Simulation summary

According to revPBE, trigonal Hg6S5Te (No. 156) has an E_f of -0.27 eV atom⁻¹. According to GGA-PBE, Mn3B (Cmcm) (on the lattice of Re3B) has a net magnetization of 2.10 μ_B/atom. According to EAM (force field), Ta (Im-3m) has a mean atomic volume of 18.0 Å3/atom. As measured, Ta (Im-3m) has a volume of 18.01 Å³/atom (diffraction). According to GGA-PBE, tetragonal NbWTaSi6 (No. 107) has a N(E) within ~0.2 eV of EF of 0.234 states/eV per atom. According to LDA, tetragonal W3Ni2 (No. 123) (remark: doubtful: it includes the strain energy of another functional's geometry) has an E_f of 0.12 eV atom⁻¹. According to HSE06, trigonal AlGa2SbAs2 (No. 156) ((10-10)-plane biaxial strain: +2%) (remark: doubtful: it includes the strain energy of another functional's geometry) has an E_strained − E_unstrained of 10.75 meV/atom. At the GGA-PBEsol level, monoclinic GaAlO3 (No. 8) ((001)-plane biaxial strain: +0.75%) shows an E_strained − E_unstrained of 1.072 meV/atom and an avg. in-plane stress (+ = tension) of 2.623 GPa. At the SevenNet-0 (machine-learned potential) level, orthorhombic TiSnO4 (No. 65) shows a mean atomic volume of 11.7 Å3/atom. According to r²SCAN, orthorhombic AlB2N3 (No. 36) ((010)-plane biaxial strain: -0.8%) has a largest B–ligand distance in the first coordination shell of 1.631 angstrom and an out-of-plane strain ε⊥ for the (010) orientation of 0.384 %. According to revPBE, rhombohedral In2GaAlO6 (No. 146) (uniaxial strain ∥ [0001]: +2%, transverse dimensions constant) has a conduction-band effective mass of 0.23 m0. At the GFN1-xTB (tight binding) level, Si2GeSn (R3m) shows a mean atomic volume of 25.1 Å3/atom. According to GGA-PBE, orthorhombic Rb2SnO2 (No. 19) ((001)-plane biaxial strain: -1%) has a mean atomic volume of 25.4 Å3/atom. Measurements on unstrained Rb2SnO2 (P212121) find a volume of 24.10 Å³/atom (diffraction). At the GGA-PBEsol level, Pb5CdTe6 (C2/m) (-2% uniaxial strain along [100]) (remark: doubtful: the gap is so narrow that the bands may be inverted) shows a hole effective mass (harmonic mean over directions) of 0.147 m0. According to LDA, hexagonal WMoSe4 (No. 187) (ε_biax = +1.6% in the (0001) plane, all other strains zero) has a theoretical min. direct gap of 1.144 eV. As measured, unstrained WMoSe4 (alloy, P63/mmc) has a smallest direct gap of 1.56 eV (optical absorption at room temperature). At the PBE0 level, trigonal ScInAlN3 (No. 156) (in the unit cell of ScInGaN3) shows a theoretical min. direct gap of 4.179 eV. At the PET-MAD-S 1.6 (machine-learned potential) level, CsAu3O2 (P-3m1) (-2.25% biaxial strain in the (10-10) plane, other dimensions held) (remark: doubtful: it relaxed to a cell whose proportions differ from the given one's by over 8%) shows an E_strained − E_unstrained of 2.652 meV/atom and an avg. in-plane stress (+ = tension) of -0.857 GPa.